Simulation summary

crystal & symmetry & case & experimental value & functional & remark & result \\
\hline
Ba8 Fe7 Ga1 O28 Si4 & P2 & - & - & r2SCAN+U & - & elastic shear modulus 37 GPa; Young's modulus 97 GPa \\
thallium silver iodide (TlAgI$_{2}$) & I4/mcm & carriers: electrons & - & full matrix elements in PBEsol, on HSE06's bands & - & mobility of electrons from a full-matrix-element calculation 32 cm² V⁻¹ s⁻¹ \\
gadolinium gold oxide (Gd$_{3}$Au$_{5}$O$_{12}$) & P$\bar{1}$ & - & - & DFT-HSE06 & - & atomic volume 13 Å3/atom \\
cesium cadmium telluride (Cs$_{2}$CdTe$_{2}$) & Ibam & - & - & r2SCAN+rVV10 & - & net magnetization 0.0 μB per atom \\
Pd$_{4}$Ag$_{3}$Cd intermetallic & I4/mmm & - & - & DFT-PBEsol & - & net magnetization 0.0 μB per atom \\
TaNbB4 & P6/mmm & - & - & DFT-r2SCAN & - & formation enthalpy -0.7 eV per atom \\
sodium hydride (NaH) & F$\bar{4}$3m & - & NaH (Fm-3m): cohesive energy 1.98 eV per atom; NaH (rock-salt, Fm-3m): density 1.4 g/cm³ & DFT-r2SCAN & - & crystal density 1.14 g/cm3; decomposition energy (negative if stable) 69 meV atom⁻¹; cohesive energy 1.93 eV per atom \\
AgScTe2 & P-421m & - & - & Boltzmann equation in r2SCAN & - & ratio of coherence conductivity κ$_{c}$ to total lattice thermal conductivity κ$_{L}$ at 300 K (BTE with the r2SCAN functional) 13.21 %; lattice thermal conductivity anisotropy ratio κ$_{max}$/κ$_{min}$ at 300 K (BTE, r2SCAN) 1.08; r2SCAN BTE phonon thermal conductivity κ$_{ph}$ in the direction of poorest heat conduction at 300 K 1.02 W/mK; ⟨Γ/ω⟩ (phonon BTE, r2SCAN, 300 K) 4.48 %; BTE-calculated mean phonon thermal conductivity κ$_{ph}$ at 300 K using the r²SCAN functional 1.08 W/mK \\
PbSnGeTe3 & Cm & temperature: 600, bands: hse06, carriers: holes, doping: 19 & - & r2SCAN's bands fitted to HSE06's (with spin-orbit coupling) & - & E$_{g}$ used (HSE06+SOC) 0.52 eV \\
zinc-blende ZnS & - & temperature: 300 & thermal conductivity 0.26 W/(cm K) (zincblende, 300 K) & DFT-r2SCAN & - & highest principal lattice thermal conductivity (LTC) at 300 K from an r2SCAN phonon BTE calculation 35.96 W/mK; Tr(κ$_{L}$)/3 of the isotopically pure material at 300 K (BTE, r2SCAN functional) 40.50 W/mK; four-phonon scattering fraction for heat-carrying modes at 300 K from the Boltzmann transport equation with r2SCAN 18.5 %; phonon MFP at 50% of cumulative κ$_{L}$ at 300 K from the Boltzmann transport equation with r2SCAN 290.4 nm; r2SCAN phonon thermal conductivity in the a direction at 300 K from Boltzmann transport theory 35.96 W/mK; κ$_{lat}$,b (300 K, BTE, r2SCAN) 35.96 W/mK \\
yttrium silver telluride (YAgTe$_{2}$) & R3m & temperature: 900, bands: hse06, carriers: holes, doping: 19 & - & AMSET without the carriers' screening of phonons (r2SCAN's bands fitted to HSE06's, with spin-orbit coupling) & - & AMSET-calculated hole mobility μ$_{h}$ at 900 K 22 cm² V⁻¹ s⁻¹; second-best-axis μ$_{p}$ at 900 K computed with AMSET 27 cm² V⁻¹ s⁻¹; relative contribution of polar optical phonons to hole scattering in the pure crystal at 900 K 97 %; hole POP scattering rate at 900 K (undoped crystal) 178.0 per ps; hole mobility at p = 10¹⁹ cm⁻³ and 900 K (AMSET) 20 cm² V⁻¹ s⁻¹; AMSET-predicted p-type electrical conductivity at a carrier density of 10¹⁹ cm⁻³ and T = 900 K 32 S/cm \\
zinc tin chloride (ZnSn$_{2}$Cl$_{6}$) & P1 & - & - & DFT-r2SCAN & - & atomic volume 30 Å3/atom \\
Tl2In3Ga3Te14 & I-4 & temperature: 300 & - & Boltzmann equation in PET-MAD, on a structure that the potential relaxed and DFT didn't & - & directionally averaged lattice contribution to the thermal conductivity at 300 K (MLFF + BTE) 0.33 W/mK; highest principal lattice thermal conductivity at 300 K from the Peierls–Boltzmann equation with a machine-learned force field 0.40 W/mK; Boltzmann-transport lattice thermal conductivity κ$_{l}$ along the poorest-conducting direction at 300 K from a machine-learned force field 0.29 W/mK; ratio of maximum to minimum directional lattice thermal conductivity at 300 K from the Boltzmann transport equation with a machine learning interatomic potential 1.37; average lattice thermal conductivity without isotope scattering at 300 K from the Boltzmann transport equation with a machine-learned interatomic potential 0.33 W/mK; average phonon linewidth-to-frequency ratio at 300 K from the Boltzmann transport equation with a machine-learned interatomic potential 4.24 % \\
Sr$_{2}$Sn intermetallic & Pnma & temperature: 600, bands: hse06, carriers: electrons, doping: 19 & - & r2SCAN's bands fitted to HSE06's (with spin-orbit coupling) & - & E$_{g}$ used (HSE06+SOC) 0.49 eV \\
As2 Se1 Te2 & C2/m & - & - & DFT-r2SCAN & - & EPC constant λ at an n-type doping level of 0.05 electrons/atom (r2SCAN) 0.74; ω$_{log}$ (r2SCAN, electron doping of 0.05 e/atom) 8.4 meV; anisotropic T$_{c}$ at a doping of 0.05 electrons per atom (r2SCAN) 3.3 K; superconducting critical temperature T$_{c}$ with 0.05 added electrons per atom in r2SCAN 3.5 K \\
CoGe & P6/mmm & - & CoGe (Ni3Sn4 type, C2/m): density 8.24 g/cm³ (pycnometric) & DFT-PBEsol & - & crystal density 8.18 g/cm3; decomposition energy (negative if stable) 12 meV atom⁻¹; DOS(E$_{F}$) 0.37 per eV per atom \\
Be$_{2}$Al intermetallic & Fd$\bar{3}$m & spin-orbit: if heavy & - & linear response in r2SCAN & - & dimensionless e-ph coupling constant 0.61 \\
yttrium arsenide (Y$_{4}$As$_{3}$) & R$\bar{3}$m & - & - & DFT-r2SCAN & - & λ$_{ep}$⟨(ħω)²⟩ with the r²SCAN functional 53 meV²; α²F-weighted log-average phonon energy from r2SCAN 12.1 meV \\
half-Heusler ZrPtSn & - & - & - & DFT-HSE06 & - & theoretical lowest direct bandgap 2.15 eV \\
Ge1 La2 Te7 & Cmm2 & - & - & vdW-DF-cx & - & atomic volume 31 Å3/atom \\
Ge7 Mn6 O30 Ti5 & P$\bar{1}$ & - & - & r2SCAN+U & - & frequency of the lowest Γ-point optical mode 89 cm^-1 \\
silver magnesium tin sulfide (Ag$_{2}$MgSnS$_{4}$) & I$\bar{4}$ & - & - & DFT-r2SCAN & - & theoretical energy gap 1.3 eV \\
epsilon-Bi2O3 & Pccn & (110) surface & - & r2SCAN+rVV10 & - & ionization potential (IP) 5.3 eV \\
Cu3 Ge4 O12 Sr1 & Im$\bar{3}$ & - & - & r2SCAN+U & - & elastic shear modulus 138 GPa; Young's modulus 346 GPa \\
cesium tantalum sulfide (CsTaS$_{3}$) & P6$_{3}$/mmc & (20$\bar{2}$1)-oriented surface & - & r2SCAN+rVV10 & perhaps lowered by a distortion & surface formation energy 0.3 J/m^2 \\
LiCaN & Pnma & - & formation enthalpy -217 kJ/mol (powder, high-temperature oxide melt drop solution calorimetry) & DFT-r2SCAN & - & formation enthalpy -0.8 eV per atom \\
lanthanum cobalt sulfide (LaCoS) & F$\bar{4}$3m & - & - & DFT-r2SCAN & - & net magnetization 0.0 μB per atom \\
magnesium vanadium oxide (MgV$_{3}$O$_{7}$) & Pmmn & - & - & r2SCAN+U & - & compression modulus 86 GPa \\
scandium oxide (Sc$_{5}$O$_{4}$) & I4/m & - & - & DFT-r2SCAN & - & crystal density 4.30 g/cm3; DOS(E$_{F}$) 0.462 per eV per atom \\
Cs2MgTiMo4O16 & P-1 & (001) surface & - & DFT-r2SCAN & - & surface formation energy 0.2 J/m^2 \\
RbMg3AuTe4 & R-3m & - & - & HSEsol & - & net magnetization 0.0 μB per atom \\
nitrosyl hexafluorophosphate ((NO)(PF$_{6}$)) & P$\bar{1}$ & - & - & r2SCAN+rVV10 & - & compression modulus 26 GPa \\